When Sc2AsSe [C2/m] is calculated with PET-MAD-S 1.6 (machine-learned potential), the volume is 20.5 Å³/atom.
We ran PET-MAD-S 1.6 (machine-learned potential) on orthorhombic VW2Si2Ge [Cmmm] and found that its volume is 14.2 Å³/atom.
We ran optB86b-vdW on HfZrTi2N4 [Pmm2] and found that its volume is 10.7 Å³/atom.
We ran r2SCAN meta-GGA on Heusler SnPd2Lu and found that its volume is 18.5 Å³/atom. Experimentally, it has a volume of 18.34 Å³/atom (diffraction).
When orthorhombic LiScBaSSe2 [Cmcm] is calculated with r2SCAN meta-GGA, the volume is 23.5 Å³/atom.
When trigonal Al3PtTa2 [P3m1] is calculated with HSE06 hybrid DFT, the volume is 16.5 Å³/atom.
When monoclinic Hg2CdTeSSe [P21] is calculated with GAM, the volume is 32.9 Å³/atom.
When rhombohedral AlTe [R-3m] is calculated with r²SCAN+D3(BJ), the volume is 31.3 Å³/atom.